DFT results

r2SCAN run on Sr₄Al₂C (strontium aluminum carbide) (space group I4₁/amd) finished: formation energy from the elements = 0.1 eV atom⁻¹
MACE-MPA-0 (machine-learned potential) run on Sr₂CuTeO₆ (strontium copper tellurate) (space group I4/m) finished: cell volume per atom = 13 A^3/atom [expt.: volume = 12.49 Å³/atom (diffraction)]
PET-MAD-S 1.6 (machine-learned potential) run on TiCuGa2 (space group Cmcm) (remark: without LO-TO splitting) finished: highest Γ-point phonon frequency = 266 cm⁻¹
LDA run on LiB (lithium monoboride) (space group P6₃/mmc), fixed RhB cell finished: DOS within ~0.2 eV of E_F = 0.544 states/eV per atom, average Fermi velocity = 5.413 10⁵ m/s
PBEsol run on CaPt₂AlGa intermetallic (space group P4/nmm), fixed CaPt₂AlSi cell finished: bulk elastic modulus = 137 GPa
rev-vdW-DF2 run on PoPBr (space group P3m1) (remark: without LO-TO splitting) finished: highest Γ-point phonon frequency = 293 cm⁻¹
PBEsol run on Zr₆GeBi₂ (space group P6̄) finished: cell volume per atom = 22 A^3/atom
PBEsol run on Y₂MnS₄ (yttrium manganese sulfide) (space group Fd3̄m), +2% strain applied along the [001] axis finished: cell volume per atom = 23 A^3/atom
PET-MAD-S 1.6+D3(BJ) (machine-learned potential) run on Ag₂ZrCl₆ (silver zirconium chloride) (space group R3̄) finished: G_VRH = 6.98 GPa, modulus of elasticity (Hill average) = 18.85 GPa, elastic modulus C11 = 30.66 GPa, elastic modulus C12 = 18.28 GPa, elastic modulus C13 = 14.68 GPa, elastic modulus C33 = 33.29 GPa
mTASK run on Mg2SnSiAs4 (space group I-4), +2% biaxial strain in the (100) plane finished: median photon energy hν for optical transitions = 5.342 eV
LDA run on Mn₃NbFe₂ intermetallic (space group P4/mmm) (remark: doubtful: it relaxed to a cell whose proportions differ from the given one's by over 8%) finished: formation energy from the elements = 0.1 eV atom⁻¹
HSE06+D3 run on Xe (xenon) (space group P6₃/mmc), 4.5 GPa finished: effective mass of electrons = 0.30 m_0
HSE06 run on KAgHgS₂ (potassium silver mercury sulfide) (space group C2/m) finished: min. Hg–1NN distance = 2.433 Å, longest Hg–neighbour distance in the first coordination sphere = 2.547 Å
PBEsol run on CaFe₂Si₂ (calcium iron silicide) (space group I4/mmm), uniaxial strain ∥ [001]: -3%, transverse dimensions constant finished: strain energy per atom = 7.286 meV/atom, uniaxial tensile stress (negative in compression) = -4.870 GPa
MACE-MPA-0 (machine-learned potential) run on MgInCoCl₆ (magnesium indium cobalt chloride) (space group P312) finished: cell volume per atom = 25 A^3/atom
r²SCAN+D3(BJ) run on C₆H₉N₃S₂ (space group P2₁), 0.5 GPa finished: cell volume per atom = 11 A^3/atom
optB88-vdW run on VB₄ (vanadium boride) (space group Immm) finished: cell volume per atom = 8 A^3/atom
r²SCAN+D3(BJ) run on In2SeS (space group P-6m2) finished: lowest ω_opt(Γ) (< 0 if imaginary) = 18.85 cm⁻¹
r2SCAN run on SrAg₂Te₂ (strontium silver telluride) (space group P3̄m1) finished: effective mass of electrons = 0.14 m_0
LDA+SOC run on FeAlSn intermetallic (space group I4mm) finished: DOS within ~0.2 eV of E_F = 0.371 states/eV per atom, largest local spin magnetic moment μ_spin = 1.085 μ_B, max. abs. orbital moment on a single atom = 0.043 μ_B
r2SCAN run on BaSiOSe₂ (space group P2₁2₁2₁) finished: effective mass of electrons = 0.64 m_0
HSE06 run on MgInAlSe₄ (magnesium indium aluminum selenide) (space group I4̄) finished: cell volume per atom = 28 A^3/atom
HSE06 run on Mg4Cd4S7Se (space group P3m1) finished: calculated VBM–CBM gap = 2.8 eV
SCAN run on wolframite-type nickel(II) tungstate finished: largest local spin magnetic moment μ_spin = 1.707 μ_B [expt.: ordered moment = 2.25 μB (single crystal, for Ni, single-crystal neutron diffraction)]
WC run on TaCo2Ni (space group I-4m2), +4.5% shear strain between [100] and [001] finished: DOS within ~0.2 eV of E_F = 0.880 states/eV per atom, average Fermi velocity = 2.218 10⁵ m/s, spin polarisation in the vicinity of the Fermi level = -51.15 %, largest local spin magnetic moment μ_spin = 0.923 μ_B
PET-OMAD-S (machine-learned potential) run on La₃GeS₂ (space group C2/c) finished: G_VRH = 20.85 GPa, modulus of elasticity (Hill average) = 56.97 GPa, frequency of the highest optical mode at Γ in the computed cell = 242.3 cm⁻¹, E − E(Immm ordering) = 0.785 meV/atom, polycrystalline Poisson's ratio ν (Hill average) = 0.366, polycrystalline longitudinal sound velocity = 4.135 km/s
PBEsol run on IrCo₂Cu₂Al intermetallic (space group Imm2), 6 GPa finished: cell volume per atom = 12 A^3/atom
HSE06 run on CsAgBr₂I (space group I4/mmm) finished: calculated VBM–CBM gap = 0.0 eV
SCAN+rVV10 run on SnPtSe4 (space group C2/m) finished: cell volume per atom = 24 A^3/atom
r²SCAN+D4 run on CH₃F₂NOS (space group P1̄), ε_biax = -2% in the (100) plane finished: calculated E_g^dir = 5.735 eV
r2SCAN run on LaBiCu₂O₄ (lanthanum bismuth copper oxide) (space group P3̄m1) finished: calculated E_g^dir = 1.877 eV
HSE06 run on FeAl6Ge2 (space group P-62m) finished: lowest ω_opt(Γ) (< 0 if imaginary) = 89.62 cm⁻¹